{"formula": "monoclinic Zr20Ge13", "sg": "#10", "xc": "r2SCAN", "resistivity times mean free path along worst axis [×10⁻¹⁶ Ω m²]": 43.8}
{"formula": "α-elemental uranium", "xc": "r2SCAN", "reflectance (450 nm) [%]": 67, "reflectance (550 nm) [%]": 68, "reflectance (633 nm) [%]": 68, "reflectance (650 nm) [%]": 69}
{"formula": "CaPt4Ga2", "sg": "P42/mnm", "xc": "r2SCAN", "colour CIELAB (L*)": 79, "colour CIELAB (a*)": -3, "colour CIELAB (b*)": 1, "colour CIELAB (C*)": 3}
{"formula": "tetragonal NiRh4Ga5", "sg": "#123", "xc": "r2SCAN", "formation energy [eV per atom]": -0.64}
{"formula": "tetragonal Eu2SiO3Cl2", "sg": "#87", "xc": "r2SCAN", "volume [Å³ per atom]": 18.4, "experiment": "volume = 18.63 Å³/atom (diffraction)"}
{"formula": "rhombohedral Fr2NaRh3F12", "sg": "#166", "xc": "r2SCAN", "field gradient Vzz (Fr) [×10²¹ V/m²]": -2.01, "field gradient's asymmetry (Fr)": 0.00, "field gradient Vzz (Na) [×10²¹ V/m²]": -0.005, "field gradient's asymmetry (Na)": 0.00, "quadrupole coupling size (Na) [MHz]": 0.013, "highest NQR line (Na) [MHz]": 0.007}
{"formula": "CuInF6", "sg": "R-3", "xc": "r2SCAN", "bulk over shear modulus": 1.15, "longitudinal sound speed [km/s]": 4.12, "transverse sound speed [km/s]": 2.62, "mean sound speed [km/s]": 2.88, "Debye temperature [K]": 369, "minimum lattice thermal conductivity [W/(m K)]": 0.97}
{"formula": "TiCrAg", "sg": "P4/nmm", "xc": "r2SCAN", "magnetic moment [μB per atom]": 0.00}
{"formula": "orthorhombic TlV2O4(IO3)3", "sg": "#46", "xc": "r2SCAN", "electrons per atom (filled shells, I 5p)": 2.2, "band centre from the valence band top (filled shells, I 5p) [eV]": -5.18, "electrons per atom (filled shells, O 2p)": 4.8, "band centre from the valence band top (filled shells, O 2p) [eV]": -2.54}
{"formula": "MgNi2O4", "sg": "P-1", "xc": "r²SCAN+U shifted to the HSE06 gap", "refractive index at long wavelengths": 2.27, "electronic permittivity": 5.16, "refractive index at 589 nm": 2.75, "birefringence at long wavelengths": 0.437, "birefringence at 589 nm": 1.068, "onset of direct absorption at 1 per μm [eV]": 2.09}
{"formula": "rhombohedral Li3BaMnN3", "sg": "#148", "xc": "r2SCAN", "quadrupole coupling size (Ba) [MHz]": 75.6, "highest NQR line (Ba) [MHz]": 37.8, "field gradient Vzz (Mn) [×10²¹ V/m²]": 1.63, "field gradient's asymmetry (Mn)": 0.00, "quadrupole coupling size (Mn) [MHz]": 13.0, "highest NQR line (Mn) [MHz]": 3.91}
{"formula": "tetragonal Co3Ni12Al", "sg": "#123", "xc": "r2SCAN", "nearest neighbours (Ni–Ni) [Å]": 2.46, "nearest neighbours (Co–Ni) [Å]": 2.47, "nearest neighbours (Ni–Al) [Å]": 2.47}